First-principles data

1. 2H-germanium, (0001) surface, 10.0 Å film, hydrogen-capped: hybrid DFT (HSE06) calculated band gap 0.8 eV
2. B2 CuPd [No. 221], (110) surface, 12.8 Å film: DFT (LDA) calculated band gap 0.0 eV; vs measured: bulk CuPd (Pm-3m): band gap = 0 eV (metallic, no gap)
3. Fe<sub>2</sub>CsAs<sub>2</sub> [No. 139], (101) surface, 3.6 Å film: DFT (PBE) calculated band gap 0.0 eV; vs measured: bulk Fe2CsAs2 (122-type iron pnictide, I4/mmm): band gap = 0 eV (metallic, no gap)
4. zincblende Si<sub>0.5</sub>Ge<sub>0.5</sub>: HSEsol calculated band gap 1.0 eV; vs measured: Si0.5Ge0.5 (alloy, amorphous): optical gap = 1.45 eV (film, hydrogenated a-Si,Ge:H, about 50 at.% Ge, glow discharge, Tauc plot)
5. orthorhombic KO<sub>4</sub>Cl, (001) surface, 7.3 Å film: DFT (PBEsol) calculated band gap 5.7 eV; vs measured: bulk KO4Cl (Pnma): band gap = 6.0 eV (approximate value)
6. Sc2Ge2Se5 [P-3m1], sheet, 2 layers: rVV10 calculated band gap 0.9 eV
7. PbBaS<sub>2</sub>O<sub>8</sub> [No. 26]: mBJ calculated band gap 6.2 eV
8. Be3ZnSTeSe2 [Cm], (010) surface, 15.2 Å film: HSE06@PBE calculated band gap 2.5 eV